Simulation summary

Formula; Space group; System; Functional; Remark; Result; experimental value
orthorhombic MnFe2; Cmmm; -; MEAM (force field); -; bulk modulus 162 GPa; -
tetragonal ordered Hf0.5Ti0.5Si0.5Ge0.5O4; I-4m2; -; PBEsol+U; doubtful: it includes the strain energy of another functional's geometry; E_mix (ref. HfTiSi2O8 and HfTiGe2O8, both I-4m2) -3.396 meV per atom; -
rhombohedral HfNbCN (11-20) surface; R3m; 7.9 Å thick; MACE-MPA-0 (machine-learned potential); -; E_surf 2.54 J m-2; -
tetragonal ordered Hf0.5Ti0.5O2; I-4m2; neutral Ti antisite on the Hf site (TiHf), biaxially strained by -1.6% in the (001) plane, cell of 30 atoms; DFT (PBE); -; "calculated widest band gap in the vicinity of the Fermi level 2.346 eV; calculated HOMO-LUMO energy gap ΔE_HL 2.346 eV"; Hf0.5Ti0.5O2 (orthorhombic, Pbcn): optical gap = 3.42 eV (nanostructure, nanocrystalline sputtered film, allowed indirect transition, optical transmission)
orthorhombic ordered Hf0.75Zr0.25O2; Amm2; neutral Hf vacancy (VHf) (site 1 of 2), calculated in a cell of 24 atoms; optB86b-vdW; -; "calculated widest band gap in the vicinity of the Fermi level 3.183 eV; calculated HOMO-LUMO energy gap ΔE_HL 0.000 eV"; -
trigonal ZrSnSe4; P-3m1; neutral Se vacancy (VSe) (next to 3 Sn), calculated in a cell of 24 atoms; PBE+D3(BJ); -; "mean radial shift ⟨Δr⟩ of the defect's first neighbours (negative if inward) 0.021 Å; displacement d_max of the most displaced host atom 0.609 Å"; -
rhombohedral Pt4Bi3Sb5; R3; -; r2SCAN meta-GGA; -; enthalpy of formation -0.42 eV/atom; -
orthorhombic SiWO4 (1 0 0) surface; Cmmm; 6.4 Å thick; DFT (PBEsol); -; ionization potential 4.87 eV; -
cubic ordered Si0.125Ge0.875; P-43m; -; RPBE; -; calculated HOMO-LUMO energy gap ΔE_HL 0.000 eV; -
orthorhombic Ti2Pd3; Cmcm; -; DFT (PBEsol); -; mean atomic volume 15.1 A^3/atom; volume = 15.33 Å³/atom (diffraction)
indium antimonide; -; slab model of the (110) surface, thickness ≈ 9 Å; r2SCAN meta-GGA; -; electron affinity (EA) 3.84 eV; -
trigonal Pt4O4SeS3; P3m1; two-dimensional structure, 1 monolayer; rVV10; -; enthalpy of formation -0.29 eV/atom; -